formula	space group	system	functional	remark	result	observed
CsGeBr₂Cl	Cm	-	LDA	doubtful	calculated band gap 0.16 eV	-
(010) In₃P₂Sb surface	Imm2	19.3-Å-thick slab	rSCAN	doubtful: it includes the strain energy of another functional's geometry	surface formation energy 0.69 J/m²	-
In3GaSe3S	P3m1	Sb substituting for Se (site 2 of 3), under -1.5% of biaxial strain in the (0001) plane (on the ordered crystal's own axes), 16.7% Sb	HSEsol	-	calculated highest occupied to lowest unoccupied eigenvalue gap 0.000 eV	-
Pd₂SiGe	Pmc2₁	Bi_Ge, dopant: Bi, 12.5%	r2SCAN+rVV10	-	N(E) within ~0.4 eV of E_F 0.286 states/eV per atom	-
ilmenite-type NiTiO₃	-	-	PET-OMat-S (machine-learned potential)	-	mean atomic volume 10.4 Å^3/atom	volume = 10.11 Å³/atom (diffraction)
SnSi₃S₄Se₄	P1	-	MACE-MPA-0 (machine-learned potential)	-	mean atomic volume 26.9 Å^3/atom	-
rhombohedral Sb₂Se₃	-	nanosheet, layer count 1	r2SCAN+rVV10	-	E_vac − E_CBM 4.75 eV	Sb2Se3 (Pnma): electron affinity = 4.15 eV
SnWTe4	P-6m2	In substituting for Sn, 1 in 4	optB88-vdW	-	N(E) within ~0.4 eV of E_F 0.405 states/eV per atom	-